Computed values

Within LDA, LaMg$_4$NaSb$_4$ in P2/m (in the unit cell of NaMg$_4$LaBi$_4$) is found to have a calculated bandgap energy of 0.56 eV.
Ga4Te2SeS in P3m1 was studied in PBE0, where its calculated bandgap energy equals 1.78 eV.
MoBaS$_4$ in I4$_1$/a (uniaxially strained by -3% along [001]) was studied in HSE06@PBE, where its calculated bandgap energy equals 2.04 eV.
Zr$_2$N$_2$S in P6$_3$/mmc (uniaxially strained by -1.5% along [1$\bar{1}$00]) was studied in LDA, where its avg. transverse strain ε$_T$ equals 0.523 %.
NiPd$_2$MoGe$_2$ in P$\bar{4}$m2 (-1.6% isotropic strain within the (100) plane) was studied in MACE-MPA-0 (machine-learned potential), where its total energy per atom referenced to zero strain equals 2.916 meV per atom and its average in-plane normal stress (+ tensile, − compressive) equals -2.060 GPa.
Y2PF3 in Cmmm (at 4 GPa) was studied in PET-MAD-S 1.6 (machine-learned potential), where its lowest zone-centre optic mode frequency (negative when imaginary) equals -62.82 cm^-1.
Within LDA, In$_5$N$_2$As$_3$ in C2 is found to have a mean atomic volume of 21.7 Å³ per atom.
Within PBEsol, SnTiCa$_2$O$_6$ in P4/mmm (in the unit cell of Sr$_2$TiSnO$_6$) is found to have a mean nearest-neighbor separation of 2.112 angstrom and a mean bond length between the Ca site and its 12 nearest neighbours of 2.815 angstrom.
Si5C3 in P-43m (-3% biaxial strain in the (001) plane) was studied in non-SCC DFTB (tight binding), where its lowest zone-centre optic mode frequency (negative when imaginary) equals -347.5 cm^-1.
Within MACE-MPA-0 (machine-learned potential), Ga$_6$Fe$_6$Mg in P6/mmm is found to have an E$_f$ of -0.19 eV per atom.
NiCoRuSi$_6$ in P3m1 was studied in revPBE, where its electronic DOS in a window of about ±0.2 eV centered on the Fermi energy equals 0.326 states/eV per atom.
Within SevenNet-l3i5 (machine-learned potential), VZr$_3$O$_8$ in Pm$\bar{3}$m is found to have a mean atomic volume of 10.9 Å³ per atom.
Within PBEsol, NiHfGe$_2$Si$_2$ in F222 (remark: doubtful: it includes the strain energy of another functional's geometry) is found to have an E$_f$ of -0.15 eV per atom.
Within LDA, InGaBi2 in R3m (+1.6% biaxial strain in the (0001) plane) is found to have an electronic DOS in a window of about ±0.2 eV centered on the Fermi energy of 0.131 states/eV per atom, a total energy per atom referenced to zero strain of 3.914 meV per atom and an average in-plane normal stress (+ tensile, − compressive) of 1.191 GPa.
RuFe2Ni in P4/mmm was studied in SCAN, where its net magnetization equals 2.01 μB/atom.
Within PET-OMat-S (machine-learned potential), ordered Cd$_{0.5}$Zn$_{0.5}$Te in P$\bar{4}$m2 (-1.2% isotropic strain within the (110) plane) is found to have a mean atomic volume of 32.5 Å³ per atom.
Within r²SCAN+D3(BJ), alpha-AgF$_2$ in Pbca (uniaxially strained by -2% along [100]) is found to have an a of 5.094 angstrom, a cell parameter along the b axis of 5.679 angstrom, a cell parameter along the c axis of 5.626 angstrom, a ρ$_{calc}$ of 5.953 g/cc, a mean nearest-neighbor separation of 2.087 angstrom and a smallest first-neighbour distance of fluorine of 2.087 angstrom. In the lab, AgF2 (Pbca) shows a = 5.101, b = 5.568, c = 5.831 Å (diffraction, on the paper's own axes). In the lab, unstrained AgF2 (Pbca) shows a density of 5.942 g/cm³ (293 K).
Sn$_2$Hf$_4$SiGeO$_{16}$ in Pmmm (uniaxially strained by -0.5% along [010]) was studied in PBE, where its orientationally averaged effective hole mass (harmonic average) equals 1.747 mₑ, its total energy per atom referenced to zero strain equals 0.333 meV per atom and its uniaxial stress (tension positive) equals -1.591 GPa.
Mo$_2$WSi$_6$ in C222 (-1.5% isotropic strain within the (001) plane) was studied in PBE, where its total energy per atom referenced to zero strain equals 8.248 meV per atom and its average in-plane normal stress (+ tensile, − compressive) equals -6.599 GPa.
AlGaInP$_3$ in P3m1 was studied in PBEsol, where its orientationally averaged effective hole mass (harmonic average) equals 0.248 mₑ, its arithmetic mean of the Voigt and Reuss shear moduli equals 41.56 GPa, its aggregate Young's modulus Y (VRH) equals 105.9 GPa, its elastic stiffness constant C$_{11}$ equals 140.6 GPa and its elastic stiffness constant C$_{12}$ equals 49.61 GPa.
Within HSE06@PBE, Al$_2$Cs$_2$Br$_3$Cl$_3$ in Fmm2 (in the unit cell of Cs$_2$Tl$_2$Br$_3$Cl$_3$) (remark: doubtful: a control may not isolate what it is meant to, or may not be quite as described) is found to have a calculated bandgap energy of 2.81 eV.
Within PBEsol, Ti$_2$N$_2$O in Cmc2$_1$ is found to have a mean atomic volume of 16.3 Å³ per atom.
ordered CuS$_{0.5}$Se$_{0.5}$ in P3m1 (+1.5% isotropic strain within the (0001) plane) was studied in vdW-DF2, where its electronic DOS in a window of about ±0.4 eV centered on the Fermi energy equals 0.320 states/eV per atom.
Within PBE, WC-type TaN is found to have a mean atomic volume of 10.9 Å³ per atom. In the lab, it shows a volume of 10.78 Å³/atom (diffraction).
Ni2VSi in Pmm2 was studied in PBE, where its polycrystalline transverse sound velocity equals 2.874 km/s and its θ$_D$^el equals 425.2 K.
Within PBE, SnCs$_2$I$_6$ double perovskite ((110)-plane biaxial strain: +1%, cell clamped out of plane) is found to have a mean nearest-neighbor separation of 3.212 angstrom, a smallest first-neighbour distance of iodine of 2.912 angstrom and a first-shell I bond distance (max.) of 2.915 angstrom.
Within PBE, cubic BAs (shear strain of +3.38% between the [001] and [110] directions) is found to have a static dielectric constant κ of 10.0.
SnGe$_3$S$_2$Se$_2$ in Pm (uniaxially strained by +2.4% along [010]) was studied in rev-vdW-DF2, where its conduction-band effective mass equals 0.23 mₑ.
Within PBEsol, cubic TiCaO$_3$ in Pm$\bar{3}$m (remark: doubtful) is found to have an orientationally averaged effective hole mass (harmonic average) of 1.150 mₑ.
Within BLYP, cinnabar-type HgTe is found to have a mean atomic volume of 36.0 Å³ per atom. When HgTe (F-43m) is measured, the volume is 34.01 Å³/atom (diffraction).
GaIn$_2$P$_3$ in Cmc2$_1$ was studied in PET-OMat-S+D3(BJ) (machine-learned potential), where its bulk modulus equals 70 GPa.
CuSbS$_2$ in R3m was studied in PET-OMat-S (machine-learned potential), where its elastic stiffness constant C$_{11}$ equals 37.70 GPa, its elastic stiffness constant C$_{12}$ equals 53.86 GPa, its elastic stiffness constant C$_{13}$ equals 59.65 GPa, its elastic stiffness constant C$_{33}$ equals 92.12 GPa and its elastic stiffness constant C$_{44}$ equals -53.54 GPa.